DFT results

Q: What does PBEsol+D3(BJ) give for a (010) slab of ordered Hg0.25Zn0.75S (Cm) (thickness t = 9.6 Å)?
A: The ionization energy is 5.97 eV.

Task: estimate the DFT (LDA) result for a neutral Zn-on-Bi antisite in KZnBi (P4/nmm) (24-atom cell, from the pure elements) (remark: doubtful: it includes the strain energy of another functional's geometry).
Answer: defect formation enthalpy ΔH_f 1.37 eV

Task: estimate the DFT (LDA) result for AgF2 (P21/c).
Answer: theoretical energy band gap 0.00 eV
In experiments on AgF2 (alpha-AgF2, Pbca), the band gap is 2.2 eV (ceramic, spectroscopic ellipsometry).

Q: What does HSE06@PBE give for the (11-20) surface of InGaPAs (R3m) (8.3 Å film)?
A: The theoretical minimum direct energy gap is 1.793 eV.

Task: estimate the DFT (r2SCAN) result for an isolated sheet of Hf2SnS6.
Answer: ionization energy 6.84 eV

Task: estimate the PET-MAD-S 1.6 (machine-learned potential) result for ordered Cd0.2Zn0.8S0.2Te0.8 (Imm2).
Answer: arithmetic mean of the Voigt and Reuss shear moduli 22.97 GPa and aggregate Young's modulus Y (VRH) 59.52 GPa

Q: What does DFT-PBE give for ordered W0.5Mo0.5Ge0.5Si1.5 (P4mm)?
A: The density of states within about 0.4 eV of the Fermi energy is 0.146 states/eV per atom.

Q: What does PBEsol+D3 give for ordered Ge1.5Sn0.5SiN4 (Pm)?
A: The formation energy from the elements is -0.53 eV atom⁻¹.

Q: What does DFT-PBE give for ordered Sc0.75In0.25N (Cmmm)?
A: The cell parameter a is 6.419 Å, the unit-cell edge length b is 9.165 Å, the unit cell dimension c is 3.233 Å, the D_calc is 5.338 g/cm3, the nearest-neighbor distance averaged over all atoms is 2.253 Å and the mean Sc–neighbor distance (6 nearest neighbors) is 2.267 Å.

Task: estimate the optB88-vdW result for HfTaC2 (R-3m).
Answer: density of states within about 0.2 eV of the Fermi energy 0.279 states/eV per atom and average electron speed at the Fermi level 7.455 10⁵ m/s

Q: What does PBE+D3(BJ) give for a (11-20) slab of LiAlS2 (R3m) (thickness t = 5.7 Å) (remark: doubtful: it includes the strain energy of another functional's geometry)?
A: The surface energy σ is 0.63 J/m2.

Task: estimate the HSE06@PBE result for neutral Va_Ge in hexagonal GeO2 (27-atom supercell) (remark: doubtful).
Answer: theoretical width of the largest electronic gap close to E_F 2.115 eV
When undoped GeO2 (hexagonal, quartz type, P3121) is measured, the band gap is 6.6 eV.

Task: estimate the GFN1-xTB (tight binding) result for ordered In0.8Al0.2P (R3m).
Answer: elastic stiffness coefficient c44 23.89 GPa

Q: What does DFT (r2SCAN) give for S substituting for As in SrCu4As2 (R-3m) (12.5% S)?
A: The density of states within about 0.4 eV of the Fermi energy is 0.211 states/eV per atom.

Task: estimate the optB86b-vdW result for a (001) slab of Ta4C5 (I4/m) (thickness t = 8.8 Å) (remark: doubtful: it includes the strain energy of another functional's geometry).
Answer: surface energy σ 1.83 J/m2

Q: What does MACE-MPA-0 (machine-learned potential) give for ordered Hf0.5Ti0.5GaAs (C2)?
A: The B_0 is 101 GPa.

Q: What does rev-vdW-DF2 give for a thin film exposing the (001) face of PbS (thickness t ≈ 12 Å)?
A: The ionization energy is 4.33 eV.

Q: What does DFT-PBE give for As_S in β-Zr2N2S (1/6 substitution)?
A: The theoretical width of the largest electronic gap close to E_F is 0.502 eV and the theoretical energy separation between the highest filled and lowest empty states is 0.000 eV.
Experimentally, Zr2N2S (P63/mmc) has an optical gap of 2.9 eV (film, nanostructure, 99 nm, ellipsometry).

Task: estimate the DFT-PBE result for neutral Pt_Ti in A15 Ti3Pt (32-atom supercell).
Answer: average outward displacement of the defect's nearest neighbors -0.002 Å and greatest distance moved by any host atom 0.047 Å

Task: estimate the DFT-PBEsol result for In substituting for Al in CoAl (P63/mmc) (25% In).
Answer: cell parameter a 2.764 Å, unit cell dimension c 7.760 Å, mean distance between the dopant and its 12 nearest neighbours 2.719 Å and relative change in mean atomic volume 7.788 %

Q: What does DFT (r2SCAN) give for Nb substituting for Ta in AlTaO4 (I41md) (1 in 6)?
A: The cell parameter a is 6.469 Å, the unit cell dimension c is 5.919 Å, the mean distance between the dopant and its 6 nearest neighbours is 1.986 Å and the relative change in mean atomic volume is -0.038 %.

Q: What does DFT-PBEsol give for neutral Va_Al in tetragonal gamma-LiAlO2 (supercell size: 32 atoms, reference: pure elements)?
A: The defect formation enthalpy ΔH_f is 13.16 eV.

Q: What does DFT-PBE give for Ga substituting for Al (next to 4 As) in Al2PAs (R3m) (1 in 16)?
A: The energy of substitution is 0.32 eV.

Task: estimate the DFT-PBE result for Se_S in zinc blende ZnS (1/16 substitution).
Answer: theoretical width of the largest electronic gap close to E_F 1.938 eV and theoretical energy separation between the highest filled and lowest empty states 1.938 eV
When undoped ZnS (zincblende, F-43m) is measured, the band gap is 3.85 eV (19 K, measured value quoted from literature).

Task: estimate the DFT-PBE result for the (110) surface of Al (Fm-3m) (17.0 Å film) (remark: doubtful).
Answer: density of states within about 0.2 eV of the Fermi energy 0.505 states/eV per atom

Task: estimate the DFT-PBEsol result for BaSrRuO4 (I4mm).
Answer: cell parameter a 3.888 Å, unit cell dimension c 13.05 Å, D_calc 6.565 g/cm3, nearest-neighbor distance averaged over all atoms 2.153 Å and minimum interatomic distance 1.945 Å

Task: estimate the DFT-PBE result for neutral Va_Se in rock salt LaSe (32-atom host supercell, Se-rich regime).
Answer: defect formation enthalpy ΔH_f 4.40 eV

Q: What does DFT-PBEsol give for a sheet of ZrSnTe10 (remark: doubtful)?
A: The vacuum work function is 5.07 eV.

Q: What does HSE03 give for ordered WS1.5Se0.5 (Pmn2_1)?
A: The theoretical energy band gap is 1.23 eV.

Q: What does GLLB-SC give for MgZn3Ge2Si2N8 (P1)?
A: The m_e* is 0.28 m₀.

Q: What does DFT (r2SCAN) give for KFeSe2 (C2)?
A: The cell parameter a is 7.364 Å, the unit-cell edge length b is 11.78 Å and the unit cell dimension c is 5.665 Å.

Task: estimate the DFT-PBEsol result for neutral Va_Ba in ordered BaZr0.5Ti0.5O3 (Fm-3m) (40-atom supercell) (remark: doubtful: the moment doesn't fit the electron count, so bands are partly filled on this k-mesh).
Answer: total spin moment per cell 0.664 μB and largest local spin magnetic moment μ_spin 0.031 μB